Fe4HfSi3 in P4/mmm; DFT-PBEsol (remark: without LO-TO splitting); highest zone-center phonon 436 cm-1
Ga2AlIn2As5 in R3m, on the lattice of Ga2AlIn2Sb5; DFT-PBEsol (remark: without LO-TO splitting); highest zone-center phonon 281 cm-1
BaSrCrTaO6 in No. 216, at 8 GPa; DFT-PBEsol (remark: not the ground state; without LO-TO splitting); highest zone-center phonon 856 cm-1
In3P2As in P63mc; DFT (r2SCAN) (remark: without LO-TO splitting); highest zone-center phonon 333 cm-1
In4S2Te3Se in No. 1, +2% biaxial strain in the (010) plane; DFT-PBEsol (remark: without LO-TO splitting); highest zone-center phonon 323 cm-1
SrAg2Ga in No. 166, -0.8% uniaxial strain along [1-100]; SevenNet-0 (machine-learned potential) (remark: without LO-TO splitting); highest zone-center phonon 136 cm-1
PbGeTe4 in I422, -0.5% biaxial strain in the (001) plane; hybrid DFT (HSE06) (remark: without LO-TO splitting); highest zone-center phonon 186 cm-1
BeMgSn2P4 in I-42m, on the lattice of BeMgSn2As4; PET-OMat-S+D3(BJ) (machine-learned potential) (remark: without LO-TO splitting); highest zone-center phonon 471 cm-1
NiSiO3 in No. 148; DFT (r2SCAN) (remark: without LO-TO splitting); highest zone-center phonon 790 cm-1
TiN in P-62m; DFT-PBEsol (remark: without LO-TO splitting); highest zone-center phonon 709 cm-1
Ca2ZnO3 in No. 36; rigid-ion Morse (force field) (remark: without LO-TO splitting); highest zone-center phonon 605 cm-1
delafossite LaCuO2 in No. 166, +1.2% biaxial strain in the (0001) plane; rev-vdW-DF2 (remark: without LO-TO splitting); highest zone-center phonon 625 cm-1 [experiment: unstrained LaCuO2 (3-layer polytype, R-3m): highest zone-centre phonon = 652 cm⁻¹ (powder, Raman)]
Cd4SSeTe2 in No. 160, +1% biaxial strain in the (0001) plane; Stillinger-Weber (force field) (remark: without LO-TO splitting); highest zone-center phonon 338 cm-1
W5Al in P4/mmm, on the lattice of Cr5Al; PET-OMat-S (machine-learned potential) (remark: without LO-TO splitting); highest zone-center phonon 468 cm-1
MgCdZn3S5 in No. 160, +2% uniaxial strain along [1-100]; DFT-PBEsol (remark: without LO-TO splitting); highest zone-center phonon 385 cm-1
CrSnO4 in No. 198; CHGNet 0.3.0 (machine-learned potential) (remark: without LO-TO splitting); highest zone-center phonon 876 cm-1